Simulation summary

TaPdGe [P6_3mc] / HSE / density of states within about 0.2 eV of the Fermi level: 0.306 states/eV per atom
LuSbO4 [Cmmm] / r²SCAN (remark: doubtful) / hole mass (harmonic mean over directions): 1.198 m_e
Li2SiSe2S [Cc] / HSE / density: 2.957 g/cm³ / mean distance to the nearest neighbour: 2.257 Å / lattice constant a: 6.756 Å / lattice constant b: 12.19 Å / lattice constant c: 6.530 Å / β of the conventional cell: 104.3 °
ZnSnP2 [P-4m2], under 4 GPa pressure / GGA-PBEsol / volume: 21.2 Å³ per atom
double perovskite Ca3WO6 / MS-B86bl / calculated band gap: 3.46 eV [lab value: band gap = 3.6 eV (powder, diffuse reflectance)]
ordered Ti0.8Zr0.2 [I4/m] / BEEF-vdW / formation energy: 0.07 eV per atom
Hf2RhGa [P4/mmm] / r²SCAN / volume: 17.7 Å³ per atom
CoNi7 [Fm-3m] / HSE12 (remark: doubtful) / volume: 11.4 Å³ per atom
Al4NP2As [Pmm2], ε_[001] = -1%, uniaxial / PET-MAD-S 1.6 (machine-learned potential) / volume: 17.9 Å³ per atom
CaCd2Zn2Te5 [R3m] / PET-MAD-S 1.6 (machine-learned potential) / volume: 34.0 Å³ per atom
Rb2TeBr6 [I4/m] / r²SCAN / mean electronic relative permittivity: 3.735 / long-wavelength refractive index (mean over directions): 1.933 / birefringence (extraordinary less ordinary index): -0.008
B1 MgSe, +1.5% biaxial strain parallel to (110) / M06-HF / calculated smallest direct gap: 7.833 eV [lab value: unstrained MgSe (zinc blende, F-43m): band gap = 4.05 eV (300 K)]
MoNi2 [C2/c] / r²SCAN+rVV10 (remark: without LO-TO splitting) / highest zone-center phonon frequency: 276 cm⁻¹
bismite (Bi2O3), +0.8% biaxial strain parallel to (001) / GGA-PBEsol / lowest optical phonon at the zone centre (negative if imaginary): 41.15 cm⁻¹ / mean electronic relative permittivity: 6.800 / long-wavelength refractive index (mean over directions): 2.608 [lab value: unstrained Bi2O3 (monoclinic, P21/c): refractive index = 2.45 (at 589 nm, only one index listed)]
CaZr2Ir2 [I4/mmm], +1.5% biaxial strain parallel to (001) / rev-vdW-DF2 / volume: 22.8 Å³ per atom
Pd2In3 [P-3m1], ε_[0001] = +2.4%, uniaxial / r²SCAN / density: 9.184 g/cm³ / mean distance to the nearest neighbour: 2.772 Å / longest distance from In to its first shell of neighbours: 3.303 Å / mean transverse strain: -0.727 %
MgSc2CAs [P4/mmm], on the lattice of MgSc2CSb / SCAN / density of states within about 0.2 eV of the Fermi level: 0.391 states/eV per atom
Ba2ZrPbO6 [Fm-3m] / SevenNet-l3i5 (machine-learned potential) / volume: 15.9 Å³ per atom
half-Heusler NbRhSn / WC / volume: 19.3 Å³ per atom [lab value: volume = 19.21 Å³/atom (diffraction)]
NbTa5C6 [P-3m1] / r²SCAN / resistivity at 300 K: 23.1 μΩ cm
ordered PbS0.2Se0.6Te0.2 [R3m] / r²SCAN / volume: 29.9 Å³ per atom
Nb2Mo2CN2 [Imm2] / GGA-PBEsol (remark: without LO-TO splitting) / highest zone-center phonon frequency: 675 cm⁻¹
VCo3Zn2 [P4/mmm] / GGA-PBEsol / lowest optical phonon at the zone centre (negative if imaginary): 135.0 cm⁻¹
Au2In2BiSb [P-4m2] / LDA / formation energy: -0.11 eV per atom